{"compound": "barium titanium tin oxide (Ba2TiSnO6)", "space_group": "Fm-3m", "method": "SCAN", "calculated largest Eg near the Fermi energy [eV]": 3.339, "calculated energy gap between occupied and unoccupied states [eV]": 3.339}
{"compound": "SnCdGe2O7", "space_group": "Imma", "method": "SCAN", "calculated largest Eg near the Fermi energy [eV]": 1.369, "calculated energy gap between occupied and unoccupied states [eV]": 1.369}
{"compound": "ZrTeS4", "system": "2D form", "method": "HISS", "calculated largest Eg near the Fermi energy [eV]": 1.911, "calculated energy gap between occupied and unoccupied states [eV]": 1.911}
{"compound": "orthorhombic MgGeN2", "space_group": "Pna21", "system": "Sc substituting for Ge, 1 in 8", "method": "PBE0", "remark": "doubtful: the moment doesn't fit the electron count, so bands are partly filled on this k-mesh", "calculated largest Eg near the Fermi energy [eV]": 3.520, "calculated energy gap between occupied and unoccupied states [eV]": 0.000, "M_tot per cell [Bohr magnetons]": 0.750, "largest atomic spin magnetic moment [Bohr magnetons]": 0.348, "lab value": "MgGeN2 (Pna21): band gap 4.28 eV (film, optical transmittance)"}
{"compound": "W3MoS2Te6", "space_group": "Pmm2", "system": "neutral S-on-W antisite (site 2 of 3), 48-atom cell", "method": "rev-vdW-DF2", "calculated largest Eg near the Fermi energy [eV]": 0.205, "calculated energy gap between occupied and unoccupied states [eV]": 0.205}
{"compound": "CBiO3", "system": "sheet", "method": "HISS", "calculated largest Eg near the Fermi energy [eV]": 3.702, "calculated energy gap between occupied and unoccupied states [eV]": 3.702}
{"compound": "scandium aluminum nitride (Sc5Al3N8)", "space_group": "P-4", "method": "TPSSh", "calculated largest Eg near the Fermi energy [eV]": 3.266, "calculated energy gap between occupied and unoccupied states [eV]": 3.266}
{"compound": "Ga3In5As4Sb4", "space_group": "P1", "system": "neutral arsenic antisite on the gallium site (As_Ga) (site 2 of 3), 32-atom host supercell", "method": "B3LYP", "calculated largest Eg near the Fermi energy [eV]": 0.209, "calculated energy gap between occupied and unoccupied states [eV]": 0.209}
{"compound": "wurtzite magnesium selenide", "space_group": "P63mc", "system": "substitutional phosphorus impurity at the selenium site (P_Se), 1 out of 24", "method": "MGGAC", "calculated largest Eg near the Fermi energy [eV]": 2.870, "calculated energy gap between occupied and unoccupied states [eV]": 1.161, "lab value": "undoped MgSe (zinc blende, F-43m): band gap 4.05 eV (300 K)"}
{"compound": "vanadium tungsten molybdenum telluride (V2WMoTe8)", "space_group": "P3m1", "system": "substitutional chromium impurity at the molybdenum site (Cr_Mo), 1 out of 4", "method": "HSE06", "remark": "doubtful", "calculated largest Eg near the Fermi energy [eV]": 0.333, "calculated energy gap between occupied and unoccupied states [eV]": 0.333, "M_tot per cell [Bohr magnetons]": 8, "largest atomic spin magnetic moment [Bohr magnetons]": 2.940}
{"compound": "Hf3N2O3", "space_group": "Cmc21", "method": "HSE06", "calculated largest Eg near the Fermi energy [eV]": 4.593, "calculated energy gap between occupied and unoccupied states [eV]": 4.593}
{"compound": "Ru-Al compound RuAl2", "space_group": "I4/mmm", "system": "substitutional magnesium impurity at the ruthenium site (Mg_Ru), 1 out of 9", "method": "HISS", "calculated largest Eg near the Fermi energy [eV]": 0.751, "calculated energy gap between occupied and unoccupied states [eV]": 0.751, "lab value": "undoped RuAl2 (Fddd): band gap 0.3 eV (polycrystal, 95% dense, Arrhenius fit of resistivity above 500 K)"}
{"compound": "Al4P2AsSb", "space_group": "I-4", "system": "neutral P vacancy (site 1 of 2), 40-atom cell", "method": "PBEsol0", "remark": "doubtful: the moment doesn't fit the electron count, so bands are partly filled on this k-mesh", "calculated largest Eg near the Fermi energy [eV]": 0.622, "calculated energy gap between occupied and unoccupied states [eV]": 0.000, "M_tot per cell [Bohr magnetons]": 0.750, "largest atomic spin magnetic moment [Bohr magnetons]": 0.037}
{"compound": "Al4InP4As", "space_group": "Imm2", "method": "LDA", "calculated largest Eg near the Fermi energy [eV]": 1.179, "calculated energy gap between occupied and unoccupied states [eV]": 1.179}
{"compound": "y-yttrium disilicate", "system": "substitutional tungsten impurity at the yttrium site (W_Y), 1 out of 8", "method": "HSE06", "calculated largest Eg near the Fermi energy [eV]": 3.373, "calculated energy gap between occupied and unoccupied states [eV]": 3.373, "M_tot per cell [Bohr magnetons]": 3}
{"compound": "Zn3S2Se", "space_group": "I-4m2", "method": "HSE06", "calculated largest Eg near the Fermi energy [eV]": 2.943, "calculated energy gap between occupied and unoccupied states [eV]": 2.943}
{"compound": "magnesium cadmium telluride (MgCd6Te7)", "space_group": "R3m", "system": "substitutional vanadium impurity at the cadmium site (site 1 of 6), 1 out of 18", "method": "r2SCAN", "calculated largest Eg near the Fermi energy [eV]": 0.541, "calculated energy gap between occupied and unoccupied states [eV]": 0.541}
{"compound": "LiSc2NbO6", "space_group": "R3", "system": "Co substituting for Li, 1 in 4", "method": "HSE06", "calculated largest Eg near the Fermi energy [eV]": 1.983, "calculated energy gap between occupied and unoccupied states [eV]": 1.716, "M_tot per cell [Bohr magnetons]": 2, "largest atomic spin magnetic moment [Bohr magnetons]": 1.977}
{"compound": "magnesium cadmium mercury telluride (MgCd2Hg2Te5)", "space_group": "Cm", "system": "neutral native mercury interstitial (Hg_i), 30-atom host supercell", "method": "LDA (VWN)", "calculated largest Eg near the Fermi energy [eV]": 0.507, "calculated energy gap between occupied and unoccupied states [eV]": 0.507}
{"compound": "CdZn2Se3", "space_group": "Cc", "method": "r2SCAN", "calculated largest Eg near the Fermi energy [eV]": 1.506, "calculated energy gap between occupied and unoccupied states [eV]": 1.506}
{"compound": "scandium indium aluminum nitride (ScIn2Al2N5)", "space_group": "Cm", "system": "neutral indium-site vacancy (V_In) (site 1 of 2), 30-atom host supercell", "method": "HSE06", "calculated largest Eg near the Fermi energy [eV]": 3.117, "calculated energy gap between occupied and unoccupied states [eV]": 0.000}
{"compound": "gallium aluminum nitride (Ga3Al4N7)", "space_group": "R-3m", "method": "HSE06", "calculated largest Eg near the Fermi energy [eV]": 4.028, "calculated energy gap between occupied and unoccupied states [eV]": 4.028}
{"compound": "double perovskite CoCa2TeO6", "system": "substitutional strontium impurity at the calcium site (Sr_Ca), 1 out of 8", "method": "r2SCAN", "remark": "doubtful", "calculated largest Eg near the Fermi energy [eV]": 1.285, "calculated energy gap between occupied and unoccupied states [eV]": 1.285}
{"compound": "Cd6SeTe5", "space_group": "P1", "system": "substitutional iodine impurity at the selenium site (I_Se), 1 out of 4", "method": "HSE06", "calculated largest Eg near the Fermi energy [eV]": 1.360, "calculated energy gap between occupied and unoccupied states [eV]": 0.000}